Na2CuScF7 (Pnma): calculated and measured properties

### Volume
| source | value | notes |
|---|---|---|
| expt. | 13.31 Å³/atom | diffraction |
| r2SCAN+U | 12.5 Å³/atom | calculated |
| r2SCAN meta-GGA | 12.53 Å³/atom | calculated |